We ran GW (G₀W₀@PBEsol) on rock-salt MgS [No. 225] (biaxially strained by -2% in the (001) plane) and found that its calculated band gap is 4.1 eV.
We ran GGA-PBE on TiSiC₂ [No. 156] and found that its volume is 12 Å³/atom.
We ran GGA-PBEsol on Zn2STe [R3m] and found that its lowest optical phonon at the zone centre (negative if imaginary) is 54.81 cm⁻¹.
We ran GGA-PBE on ordered Sn₀.₃Ge₀.₃Si₀.₄ [No. 44] (+1.5% uniaxial strain parallel to [010]) and found that its lattice constant a is 4.125 Å, its lattice constant b is 4.241 Å, its lattice constant c is 29.60 Å, its density is 4.403 g/cm³, its mean distance to the nearest neighbour is 2.512 Å and its shortest distance from Sn to its first shell of neighbours is 2.597 Å.
When TiSiCSn [R3m] is calculated with GGA-PBE, the density of states within about 0.2 eV of the Fermi level is 0.620 states/eV per atom, the mean Fermi velocity is 2.521 10⁵ m/s, the spin polarisation near the Fermi level is 28.13 % and the largest spin moment on one atom is 0.382 μB.
We ran LDA on NiPtCoMn [No. 47] (biaxially strained by +3% in the (001) plane) and found that its density of states within about 0.2 eV of the Fermi level is 1.228 states/eV per atom, its mean Fermi velocity is 2.512 10⁵ m/s, its spin polarisation near the Fermi level is 28.85 % and its largest spin moment on one atom is 2.670 μB.
We ran r²SCAN on LaPd2Ge2 [I4/mmm] (+2% uniaxial strain along [100]) and found that its density of states within about 0.2 eV of the Fermi level is 0.500 states/eV per atom, its energy relative to the unstrained cell is 2.635 meV/atom and its uniaxial stress, positive in tension is 2.343 GPa.
We ran rVV10 on BaLaPI₂ [No. 187] (external pressure of 6 GPa) and found that its volume is 39 Å³/atom.
We ran GGA-PBEsol on NiIrDy₂ [No. 225] (+1.5% uniaxial strain parallel to [001]) and found that its volume is 19 Å³/atom.
We ran GGA-PBEsol on Ni₃Nb [No. 59] (biaxially strained by +1.5% in the (001) plane) and found that its longest distance from Ni to its first shell of neighbours is 2.639 Å and its strain normal to the (001) plane is -1.289 %.
When HfMo2TiO8 [P2/m] (+1.5% uniaxial strain along [001]) is calculated with r²SCAN, the longest distance from O to its first shell of neighbours is 2.100 Å and the mean transverse strain is -0.574 %.
We ran PBE+U on GeCrO₃ [No. 2] and found that its formation energy is -2.0 eV/atom.
We ran PBE+D3(BJ) on InAgSSe [No. 156] and found that its volume is 26 Å³/atom.
We ran GGA-PBE on WGe2 [I4/mmm] and found that its lowest optical phonon at the zone centre (negative if imaginary) is 159.4 cm⁻¹.
When ordered Sc₀.₅Al₀.₅N [No. 156] (external pressure of 4 GPa) is calculated with GGA-PBE, the change in volume is -2.434 %.
We ran GGA-PBEsol on clinocervantite (SbO₂) and found that its volume is 13 Å³/atom. Measurements on SbO2 (C2/c) find a volume of 12.66 Å³/atom (diffraction).
We ran PBE+D3(BJ) on MoSTe [No. 164] (biaxially strained by +3% in the (0001) plane) and found that its energy relative to the unstrained cell is 22.09 meV/atom and its mean in-plane stress, positive in tension is 5.426 GPa.
When AlCuSiO₄ [No. 24] (external pressure of 3 GPa) is calculated with r²SCAN, the volume is 11 Å³/atom.
We ran GGA-PBE on K6S2HCl [C2] and found that its mean electron effective mass is 0.71 m_e.
When Pb₃V [No. 223] is calculated with r²SCAN, the density of states within about 0.2 eV of the Fermi level is 0.613 states/eV per atom, the spin polarisation near the Fermi level is 11.82 % and the largest spin moment on one atom is 2.842 μB.
We ran BKS (force field) on beta-quartz SiO₂ (+0.5% uniaxial strain parallel to [1-100]) and found that its energy relative to the unstrained cell is 0.145 meV/atom and its uniaxial stress, positive in tension is 0.678 GPa.
When a nanosheet of ordered GeS₀.₅Se₀.₅ (biaxially strained in plane by +1.5%) is calculated with HSE06, the ionization energy is 4.8 eV.
We ran PBE+U on ErVC2 [R-3m] (on the lattice of ErNbC2) and found that its density of states at the Fermi level is 0.272 states/eV per atom, its mean Fermi velocity is 4.307 10⁵ m/s, its spin polarisation near the Fermi level is -1.42 % and its largest spin moment on one atom is 2.989 μB.
When MoTaC₂ [No. 166] is calculated with LDA, the density is 12.08 g/cm³, the mean distance to the nearest neighbour is 2.177 Å, the lattice constant a is 3.086 Å, the lattice constant c is 15.04 Å and the mean distance from the Mo site to its 6 nearest neighbours is 2.175 Å.